S₂Ta, free-standing 2D crystal, biaxial in-plane strain ε = +4% by PBE -> lowest optical phonon at the zone centre (negative if imaginary) 193.3 cm⁻¹
fluorite CdF₂ by r²SCAN -> lowest optical phonon at the zone centre (negative if imaginary) 224.3 cm⁻¹, mean electronic relative permittivity 2.648, long-wavelength refractive index (mean over directions) 1.627, birefringence (extraordinary less ordinary index) 0.000; vs experiment: electronic permittivity 2.4, refractive index 1.56 (C1 (fluorite), at 589 nm)
GePdY (space group #216) by PET-MAD-S 1.6 (machine-learned potential) -> lowest optical phonon at the zone centre (negative if imaginary) 130.0 cm⁻¹
O₆SnSr₂Ti (space group #87), under uniaxial strain of +1.6% in the [100] direction, other dimensions fixed by PBEsol -> lowest optical phonon at the zone centre (negative if imaginary) -64.50 cm⁻¹
Ge2SeTe (space group P4/mmm), at 0.5 GPa by LDA -> lowest optical phonon at the zone centre (negative if imaginary) -108.3 cm⁻¹
Al2PSb (space group R3m), +1% biaxial strain in the (0001) plane by revTPSS -> lowest optical phonon at the zone centre (negative if imaginary) 70.08 cm⁻¹
HgMg₂SeTe₂ (space group #119) by PBEsol+D3(BJ) -> lowest optical phonon at the zone centre (negative if imaginary) 20.78 cm⁻¹
MoN₂Zr (space group #187) by MACE-MPA-0 (machine-learned potential) -> lowest optical phonon at the zone centre (negative if imaginary) 161.3 cm⁻¹
ORbTeY (space group #25), -1.5% equibiaxial strain in (001) by PBE -> lowest optical phonon at the zone centre (negative if imaginary) 46.81 cm⁻¹
AgF₄Sb (space group #65) by PET-MAD-S 1.6 (machine-learned potential) -> lowest optical phonon at the zone centre (negative if imaginary) -235.6 cm⁻¹
cubic FeSbV by PBEsol -> lowest optical phonon at the zone centre (negative if imaginary) 221.5 cm⁻¹
2H-S₂Sn by LDA -> lowest optical phonon at the zone centre (negative if imaginary) 204.6 cm⁻¹
Mo₂Se₃Te (space group #156) by optB88-vdW -> lowest optical phonon at the zone centre (negative if imaginary) 19.88 cm⁻¹
MgO₂Zn (space group #26), ε_[100] = +3%, uniaxial by PBEsol -> lowest optical phonon at the zone centre (negative if imaginary) 101.2 cm⁻¹, mean electronic relative permittivity 3.793, long-wavelength refractive index (mean over directions) 1.948
Ni3Ag2CuSn2 (space group Pmm2) by MACE-MPA-0 (machine-learned potential) (remark: doubtful: it relaxed to a cell whose proportions differ from the given one's by over 8%) -> lowest optical phonon at the zone centre (negative if imaginary) 67.13 cm⁻¹
GeO₈Si₂Ti (space group #2) by MACE-MPA-0 (machine-learned potential) -> lowest optical phonon at the zone centre (negative if imaginary) 167.6 cm⁻¹
PbS₄Zn₃ (space group #156) by MACE-MPA-0 (machine-learned potential) -> lowest optical phonon at the zone centre (negative if imaginary) 14.04 cm⁻¹
double perovskite Ba₂O₆WZn by PBEsol -> lowest optical phonon at the zone centre (negative if imaginary) 102.1 cm⁻¹, mean electronic relative permittivity 4.995, long-wavelength refractive index (mean over directions) 2.235, birefringence (extraordinary less ordinary index) 0.000
Hg₄SeTe₃ (space group #215) by PBE -> lowest optical phonon at the zone centre (negative if imaginary) 12.78 cm⁻¹
AlB2-type VB2 (space group P6/mmm) by PBEsol -> lowest optical phonon at the zone centre (negative if imaginary) 485.1 cm⁻¹
InN₂Sc (space group #123), same cell size and shape as YScN₂ by PBEsol -> lowest optical phonon at the zone centre (negative if imaginary) 82.09 cm⁻¹
CdHgS₂ (space group #160), under uniaxial strain of +1% in the [11-20] direction, other dimensions fixed by PET-MAD-S 1.6 (machine-learned potential) -> lowest optical phonon at the zone centre (negative if imaginary) 27.00 cm⁻¹
double perovskite BiCl₆Cs₂Cu (space group #225), at p = 4 GPa by PBEsol -> lowest optical phonon at the zone centre (negative if imaginary) 40.66 cm⁻¹
C (space group #166), -2% equibiaxial strain in (0001) by LDA -> lowest optical phonon at the zone centre (negative if imaginary) 29.88 cm⁻¹